Simulation summary

r2SCAN predicts that Sr2AlTaO6 (P4/mmm) (at 6 GPa) has an a-axis length of 3.897 angstrom, a lattice constant c of 7.716 angstrom, a density ρ of 6.790 g/cm3, a mean distance to the closest neighbouring atom of 2.061 angstrom, a d_min(Ta–first shell) of 1.948 angstrom and a d_max from Ta to its first coordination shell of 1.948 angstrom.
r2SCAN predicts that CsCl-type IrAl (under 8 GPa) has a calculated band-gap energy of 0.00 eV.
PBEsol predicts that PtNi5 (Pmmm, #47) (remark: doubtful: it includes the strain energy of another functional's geometry) has an E_form of 0.00 eV atom⁻¹.
rev-vdW-DF2 predicts that Mo3SnTe8 (Pmm2, #25) (shear strain of +2.25% between the [100] and [001] directions) has a mean distance to the closest neighbouring atom of 2.775 angstrom, a d_min(Mo–first shell) of 2.720 angstrom and a d_max from Mo to its first coordination shell of 2.855 angstrom.
PBE+D3(BJ) gives Ta3VS7Se (P3m1, #156) (lattice fixed to that of Ta3NbS7Se) a DOS near EF (about ±0.4 eV) of 0.628 states/eV per atom, a spin polarisation in the vicinity of the Fermi level of -8.72 % and a largest on-site spin moment of 0.677 μ_B.
SevenNet-0 (machine-learned potential) gives LaNbO4 (P-4m2, #115) (lattice fixed to that of YNbO4) (remark: doubtful; without LO-TO splitting) an ω_max(Γ) of 678 cm^-1. Measurements on unstrained LaNbO4 (monoclinic fergusonite, C2/c) find a highest zone-centre phonon of 803.4 cm⁻¹ (powder, 300 K, Raman spectroscopy).
PBE predicts that Y2CdZrO6 (P21/c, #14) (+3% [100] uniaxial strain) has an a-axis length of 9.409 angstrom, a unit-cell parameter b of 5.326 angstrom, a lattice constant c of 5.733 angstrom, a density ρ of 5.522 g/cm3, a mean distance to the closest neighbouring atom of 2.165 angstrom and a d_min(Cd–first shell) of 2.217 angstrom.
r2SCAN gives InGaNSb (R3m, #160) a DOS near EF (about ±0.2 eV) of 0.196 states/eV per atom.
PBEsol predicts that SnSiO4 (P21, #4) (-1.5% [001] uniaxial strain) has a d_max from O to its first coordination shell of 1.643 angstrom.
PET-OMat-S (machine-learned potential) predicts that anatase TiO2 (I41/amd, #141) (shear strain of +1.5% between the [100] and [001] directions) (remark: without LO-TO splitting) has an ω_max(Γ) of 607 cm^-1. In the lab, unstrained TiO2 (anatase, I41/amd) shows a highest zone-centre phonon of 639 cm⁻¹ (powder, Raman).
MEAM (force field) gives Mn2Co3Ni3 (Pmm2, #25) (shear strain of +4.5% between the [100] and [001] directions) an E(ε) − E(0) of 6.268 meV/atom and a shearing stress (τ) of 3.972 GPa.
BLYP gives MgCo6Si4Ge2 (P3m1, #156) a DOS near EF (about ±0.4 eV) of 0.486 states/eV per atom.
PET-OMAD-S (machine-learned potential) predicts that HfZrNb2S8 (C2/m, #12) has a volume of 20.2 Å³ per atom.
MACE-MPA-0 (machine-learned potential) predicts that Ni2GeSi (Pmm2, #25) (+2.4% [001] uniaxial strain) has an E(ε) − E(0) of 5.972 meV/atom and a uniaxial stress (tension positive) of 6.153 GPa.
PBEsol gives Mg2CdZn3O6 (P3m1, #156) (-2.4% biaxial strain parallel to (11-20)) a perpendicular strain ε⊥ along the (11-20) normal of 2.171 %.
LDA gives Li2MgIn (Fm-3m, #225) an E_form of -0.29 eV atom⁻¹.
PBE gives TaVC2 (P4/mmm, #123) (remark: without LO-TO splitting) an ω_max(Γ) of 675 cm^-1.
PBE gives AuIn2Sn2 (C2/c, #15) (+3.6% [001] uniaxial strain, lateral dimensions fixed) (remark: doubtful) an E(ε) − E(0) of 6.354 meV/atom.
WC predicts that V4AlSe8 (F-43m, #216) (lattice fixed to that of V4AlS8) has a net magnetization of 0.00 μB per atom.
r2SCAN+rVV10 predicts that Y2FeAlO6 (Fm-3m, #225) (under 20 GPa) has a DOS near EF (about ±0.2 eV) of 0.359 states/eV per atom, a spin polarisation in the vicinity of the Fermi level of -100 % and a largest on-site spin moment of 0.869 μ_B.
LDA predicts that hexagonal close-packed V (remark: doubtful) has a density ρ of 6.546 g/cm3. As measured, V (Im-3m) has a density of 6.1 g/cm³ (293 K).
r2SCAN+D3(BJ) gives MgGeAs2 (Pna21) a reciprocal of the direction-averaged inverse hole effective mass of 0.253 m_0.
MACE-MPA-0 (machine-learned potential) gives HgMg3S2Se2 (P3m1) (-3% biaxial strain in the (11-20) plane, other dimensions held) an E(ε) − E(0) of 16.70 meV/atom and a mean in-plane stress σ∥ (positive = tensile) of -3.608 GPa.
rigid-ion Morse (force field) predicts that BaSrZr2O6 (P4/mmm) (+0.8% uniaxial strain along [100]) has a volume of 14.7 Å³ per atom.